[LDA] GeSi2N4 (Cc), under biaxial strain of -2.25% in the (001) plane: calculated band gap = 3.49 eV
[BLYP] Pb2TiSnO6 (P4/mmm), on the lattice of Ba2TiSnO6: calculated band gap = 2.24 eV
[revTPSS] hexagonal Ge2Bi2Te5 (P-3m1), under biaxial strain of -0.5% in the (0001) plane: calculated band gap = 0.75 eV
[revPBE] Nb3HfO8 (C2/m): calculated band gap = 0.00 eV
[GGA-PBE] rock-salt SnSe (Fm-3m), +2.4% biaxial strain in the (110) plane, other dimensions held: calculated band gap = 0.00 eV [expt.: unstrained SnSe (orthorhombic distorted rocksalt): band gap 0.9 eV]
[HSEsol] Ti2N2O (Cmc21): calculated band gap = 3.13 eV
[r²SCAN] SnPb3Se4 (P4/mmm) (remark: doubtful: the gap is so narrow that the bands may be crossed or inverted): calculated band gap = 0.13 eV
[LAK] Ge3Si3N8 (C2), +2% biaxial strain in the (010) plane: calculated band gap = 3.45 eV
[GLLB-SC] α-cristobalite GeO2 (P41212): calculated band gap = 6.30 eV [expt.: GeO2 (rutile, P42/mnm): band gap 4.68 eV (10 K, optical absorption)]
[r²SCAN+D3(BJ)-ATM] HfSiO4 (Cmmm): calculated band gap = 2.43 eV [expt.: HfSiO4 (amorphous): band gap 6.0 eV]
[GGA-PBE] GaInSSe, two-dimensional crystal, biaxially strained in plane by +1.5%: calculated band gap = 1.52 eV
[GGA-PBE] YbTe (Fm-3m) (remark: doubtful; 4f levels left out): calculated band gap = 1.46 eV [expt.: band gap 1.75 eV (upper end of a quoted experimental range)]